{"compound": "Tl-2212 (Tl2Cu2CaBa2O8)", "method": "WC", "density of states within about 0.4 eV of the Fermi level [states/eV per atom]": 0.160}
{"compound": "Fe2S3N", "space_group": "C2/m", "system": "ordered C2/m structure with 0% unlike-atom pairs", "method": "PBEsol", "density of states within about 0.4 eV of the Fermi level [states/eV per atom]": 0.506, "spin polarisation near the Fermi level [%]": -37.58, "largest spin moment on one atom [μB]": 1.231, "energy relative to the Pm order [meV/atom]": 42.35}
{"compound": "Cu2Nb", "space_group": "Cmcm", "system": "lattice parameters set to VCu2 values", "method": "mBEEF", "density of states within about 0.4 eV of the Fermi level [states/eV per atom]": 0.581}
{"compound": "HfTaO4", "space_group": "P-421m", "method": "r²SCAN", "density of states within about 0.4 eV of the Fermi level [states/eV per atom]": 0.501}
{"compound": "Cu3LaO4", "space_group": "Pm-3n", "system": "under 12 GPa", "method": "mBEEF", "density of states within about 0.4 eV of the Fermi level [states/eV per atom]": 0.387}
{"compound": "Fe2TeS6", "space_group": "P4_2/mnm", "method": "rSCAN", "density of states within about 0.4 eV of the Fermi level [states/eV per atom]": 0.442, "spin polarisation near the Fermi level [%]": 10.83, "largest spin moment on one atom [μB]": 2.751}
{"compound": "Sn2Mn3", "space_group": "Pnma", "system": "+5.4% [100]/[010] shear strain", "method": "r²SCAN", "density of states within about 0.4 eV of the Fermi level [states/eV per atom]": 0.601, "spin polarisation near the Fermi level [%]": -43.70, "largest spin moment on one atom [μB]": 3.809, "experiment": "unstrained Sn2Mn3 (Pnma): ordered moment = 3 μB (powder, for Mn, neutron diffraction at low temperature)"}
{"compound": "NbZr5C5", "space_group": "C2/m", "system": "uniaxially strained by +1.5% along [001]", "method": "PBEsol", "density of states within about 0.4 eV of the Fermi level [states/eV per atom]": 0.334, "energy relative to the unstrained cell [meV/atom]": 3.244, "uniaxial stress, positive in tension [GPa]": 5.122}